DFT results

crystal	space group	system	theory	remark	result	measured
tetragonal CuMgNaSe4Sn	I-4, #82	-	DFT-PBEsol	-	elastic constant C13 38.10 GPa; elastic constant C33 61.05 GPa; elastic constant C44 11.25 GPa; Poisson's ratio (Hill average) 0.384; longitudinal speed of sound in a polycrystal 3.701 km/s; transverse speed of sound in a polycrystal 1.608 km/s	-
monoclinic I4InNaRb2	P2/m, #10	-	DFT-PBEsol	-	volume 42 Å³/atom	-
rhombohedral Cl6Cu2Sn	R3, #146	-	RS-DDH	-	theoretical band gap 2.6 eV	-
YTiIrZn	F-43m	-	DFT-PBEsol	-	volume 18 Å³/atom	-
monoclinic Cl3La2Y	C2/m, #12	-	rVV10	-	volume 31 Å³/atom	-
Cu4AlGaS6	Cm	-	DFT (r2SCAN)	-	mean distance from Al to its 4 nearest neighbours 2.269 Å; mean distance from Ga to its 4 nearest neighbours 2.292 Å	-
tetragonal Be2GeP4Si	I-4, #82	-	DFT-PBEsol	-	hole mass (harmonic mean over directions) 0.270 m_e; shear modulus (Hill average) 67.76 GPa; Young's modulus (Hill average) 163.8 GPa; elastic constant C11 160.6 GPa; elastic constant C12 59.71 GPa	-
purple plague (AuAl2)	Fm-3m	-	PET-OMat-S (machine-learned potential)	-	volume 18 Å³/atom	volume = 18.00 Å³/atom (diffraction)
trigonal S3SeTe2Ti3	P31m, #157	-	rVV10	-	volume 23 Å³/atom	-
orthorhombic MoTa2W3	Amm2, #38	-	DFT-PBEsol	-	resistivity at 300 K 4 μΩ cm	-
In2NP	R3m	-	vdW-DF-C09	-	volume 21 Å³/atom	-
tetragonal Ac2Br2SSe	P-4m2, #115	+1% biaxial strain in the (001) plane	HSE12	-	theoretical smallest direct gap 4.454 eV	-
monoclinic I2Rb	C2/m, #12	on the lattice of CsI2	DFT (LDA)	-	theoretical band gap 1.7 eV	-
rhombohedral BeMg3S3Te	R3m, #160	-	GAM	-	lowest optical phonon at the zone centre (negative if imaginary) 107.3 cm⁻¹; mean electronic relative permittivity 4.539; long-wavelength refractive index (mean over directions) 2.131	-
orthorhombic Li2O2Pt	Immm, #71	-	r²SCAN+rVV10	-	volume 10 Å³/atom	-
tetragonal Ge2Rh4Zn	P4/mmm, #123	-	DFT (r2SCAN)	-	lattice constant a 4.143 Å; lattice constant c 5.831 Å; density 10.32 g/cm³; mean distance to the nearest neighbour 2.526 Å	-
Ba4Te3Se	Pm-3m	-	DFT-PBEsol	-	volume 40 Å³/atom	-
orthorhombic Au3In	Pmmn, #59	-3% uniaxial strain along [001]	DFT (r2SCAN)	-	volume 18 Å³/atom	unstrained Au3In (Pmmn): volume = 17.98 Å³/atom (diffraction)
ScBrI2	C2/m	-	r²SCAN+D3(BJ)	-	lowest optical phonon at the zone centre (negative if imaginary) 33.12 cm⁻¹	-
trigonal Bi2CoO6	P-31m, #162	+2.4% uniaxial strain along [0001]	hybrid DFT (HSE06)	-	largest spin moment on one atom 2.764 μB	-
triclinic Al2CaMg2Se6	P1, #1	-	DFT-PBEsol	doubtful: the cell and its end members may not have kept one structure	energy of mixing from Mg3Al2Se6 and Ca3Al2Se6 in the R3 structure 19.49 meV/atom	-
tetragonal Co5Ni	P4/mmm, #123	-	PET-OMat-S (machine-learned potential)	-	bulk modulus 169 GPa	-
cubic AlGeNi	F-43m, #216	at 4 GPa	DFT (LDA)	-	lowest optical phonon at the zone centre (negative if imaginary) 224.1 cm⁻¹	-
3R-CuLaO2	-	+2% uniaxial strain along [11-20]	hybrid DFT (HSE06)	-	theoretical band gap 3.8 eV	-